Crystal & Space group & Case & Theory & Cell volume per atom [A^3/atom] & observed \\
\hline
K2TiAs2 & Ibam & - & r2SCAN & 31 & - \\
Ti$_{2}$WO$_{6}$ (titanium tungsten oxide) & P2$_{1}$/c, #14 & - & r2SCAN+U & 11 & - \\
SrMg2N2 & P-3m1 & no spin & r2SCAN & 14 & - \\
Ti3Pt4Sb4 & I-42m & - & r2SCAN & 21 & - \\
MnZnGe (manganese zinc germanide) & P4/nmm, #129 & - & r2SCAN & 16 & - \\
CaCu$_{2}$O$_{3}$ (calcium copper oxide) & C2/c, #15 & - & r2SCANh & 11 & - \\
CaZnHf$_{2}$N$_{4}$ (calcium zinc hafnium nitride) & Pm, #6 & - & r2SCAN & 12 & - \\
Au2Bi & Fd-3m & no spin & r2SCAN & 22 & Au2Bi (Fd-3m): volume = 20.87 Å³/atom (diffraction) \\
Bi2ZrSnS6 & P21/m & - & r2SCAN+rVV10 & 25 & - \\
SrY$_{6}$HfN$_{8}$ (strontium yttrium hafnium nitride) & Fm-3m, #225 & - & r2SCAN & 15 & - \\
Ga2IrO5 & P2/m & - & r2SCAN+rVV10 & 11 & - \\
AgSiTe$_{2}$ & P-1, #2 & - & r2SCAN+rVV10 & 29 & - \\